Computed values

r2SCAN meta-GGA run on trigonal Ag3O in P-31m finished: cell volume per atom = 15.2 Å3/atom [experimental value: volume = 15.16 Å³/atom (diffraction)]
Boltzmann equation in r2SCAN run on orthorhombic BaMgO5Y2 in Immm finished: off-diagonal fraction κOD/κL at 300 K (BTE, r2SCAN) = 13 %, average lattice thermal conductivity at 300 K (r2SCAN) = 3.9 W/(m K), ratio of maximum to minimum directional lattice thermal conductivity at 300 K from the Boltzmann transport equation with the r2SCAN functional = 1.52, minimum over directions of the lattice thermal conductivity κl at 300 K from r2SCAN Boltzmann transport = 3.09 W/(m K), average phonon linewidth-to-frequency ratio at 300 K from the Boltzmann transport equation with r2SCAN = 3.9 %
HSE06 hybrid DFT run on rhombohedral CaO6Sn2Zn in R3 finished: calculated minimum direct energy gap = 3.85 eV
HSE06 hybrid DFT run on BaSrTi2O6 in Cm (remark: without LO-TO splitting) finished: highest optical phonon frequency at Γ = 769 1/cm
r2SCAN+rVV10 run on Cs2Pb2O3 in Cmcm finished: cell volume per atom = 26.2 Å3/atom
PBEsol, harmonic run on cubic IrSnTa in F-43m, element: Sn finished: lowest Γ-point optical phonon frequency (PBEsol, negative if imaginary) = 160 1/cm, GGA-PBEsol frequency of the top Gamma-point phonon excluding the LO shift = 197 1/cm, PBEsol frequency of the softest cell-doubling mode (negative values denote imaginary modes) = 89 1/cm, most negative phonon frequency (PBEsol, 0 if no imaginary modes) = 0 1/cm, ω_max (PBEsol phonons) = 226 1/cm, PBEsol mean phonon frequency ⟨ω⟩ = 153 1/cm
r2SCAN meta-GGA run on Au2CdIn2 in P63/mmc finished: net magnetization = 0.00 μ_B/atom
HSE06 hybrid DFT run on monoclinic dithionitronium hexafluoroarsenate in C2/m finished: calculated minimum direct energy gap = 3.37 eV
r2SCAN meta-GGA run on tetragonal BaGeLi2Se4 in I-42m finished: formation energy per atom = -1.34 eV per atom
r2SCAN+rVV10 run on cubic rubidium hexafluorogermanate finished: pressure dependence of the mean index of refraction d⟨n⟩/dP = 14.32 10⁻³ per GPa, highest photoelastic stress coefficient = 2.27 per TPa, max. AOFM for longitudinal acoustic waves = 4.83 10⁻¹⁵ s³/kg, maximum n⁷p²/(ρv) for Brillouin scattering = 60.0 10⁻⁹ m² s/kg
r2SCAN+rVV10 run on monoclinic potassium digermanate in Cc finished: formation energy per atom = -1.95 eV per atom
r2SCAN meta-GGA run on monoclinic AgF5MgPb in P2_1/c finished: cell volume per atom = 13.3 Å3/atom
r2SCAN+rVV10 run on CdSb2S3Br2 in P-3m1 finished: conduction-band density of states effective mass = 0.44 m₀, lightest principal electron mass = 0.17 m₀, maximum directional electron effective mass = 9.44 m₀, energy separation to the next conduction band at the CBM = 1.04 eV, hole density-of-states effective mass = 7.85 m₀, minimum eigenvalue of the hole effective-mass tensor = 0.93 m₀
r2SCAN meta-GGA run on rhombohedral HInS2 in R3m finished: ρ = 3.53 g/cm3, formation energy ΔEcp relative to the most competing phases = 48 meV per atom, cohesive energy Ec = 3.16 eV per atom
r2SCAN+D4 run on monoclinic Cl2O3SeZn2 in P2_1/c finished: static εr = 7.3
r2SCAN+U+rVV10, averaged at 300 K run on InCrO3 in R-3 finished: direction-averaged hole mass = 2.36 m₀
r2SCAN meta-GGA run on orthorhombic GeLi4Rh in Immm finished: intrinsic resistivity at 300 K = 16.2 micro-ohm cm
r2SCAN+rVV10 run on trigonal HfI6Li2 in P-31m finished: formation energy per atom = -1.20 eV per atom
r2SCAN meta-GGA run on cubic CuNi3O4 in Pm-3m finished: ρ = 6.96 g/cm3, formation energy ΔEcp relative to the most competing phases = 46 meV per atom, cohesive energy Ec = 4.67 eV per atom, total DOS at the Fermi energy = 0.19 per eV per atom
r2SCAN meta-GGA run on CaTa4O11 in P6322, (10-10) surface finished: surface energy γ = 1.30 J/m²
r2SCAN meta-GGA run on cubic F6GaKTl2 in Fm-3m finished: formation energy per atom = -2.60 eV per atom
r2SCAN+rVV10 run on Na2Te3 in Immm finished: calculated Kane energy EP of the lowest direct interband transition = 0.01 eV
r2SCAN meta-GGA run on hexagonal CaP3Rh6Si in P-6m2 finished: formation energy per atom = -0.96 eV per atom
r2SCAN+rVV10 run on orthorhombic Bi2MoO6 in Aea2 finished: net magnetization = 0.00 μ_B/atom